Q: What does PET-MAD-S 1.6 (machine-learned potential) give for At2KNaSe6 (space group No. 146)?
A: The volume per atom is 40.0 Å³ per atom.

Q: What does r2SCAN+SOC give for Cu6InSn (space group No. 187)?
A: The volume per atom is 13.9 Å³ per atom.

Q: What does AM05 give for Ag3Ti (space group No. 194)?
A: The volume per atom is 16.6 Å³ per atom.

Q: What does PBEsol give for AgCd2GaTe4 (space group No. 121)?
A: The volume per atom is 31.9 Å³ per atom.

Q: What does MS1 give for As2BrHSr4 (space group No. 166)?
A: The volume per atom is 31.2 Å³ per atom.

Q: What does r2SCAN give for Au3SeF2 (space group Immm)?
A: The volume per atom is 18.1 Å³ per atom.

Task: estimate the BLYP result for Cu2LaO4Y (space group No. 164).
Answer: volume per atom 17.7 Å³ per atom

Task: estimate the PET-OMat-S (machine-learned potential) result for MgCdHg3Se5 (space group R3m).
Answer: volume per atom 29.8 Å³ per atom

Task: estimate the r2SCAN result for MnSnF6 (space group P-1) (remark: not the ground state).
Answer: volume per atom 14.5 Å³ per atom
Experiment gives MnSnF6 (R-3) a volume of 14.93 Å³/atom (diffraction).

Q: What does PBEsol give for InN4ScY2 (space group No. 139) (under 9 GPa)?
A: The volume per atom is 12.6 Å³ per atom.

Task: estimate the r2SCAN result for AsCa4CsP2 (space group No. 123).
Answer: volume per atom 35.1 Å³ per atom

Q: What does r2SCAN give for AlBiO6Zn2 (space group No. 146)?
A: The volume per atom is 10.8 Å³ per atom.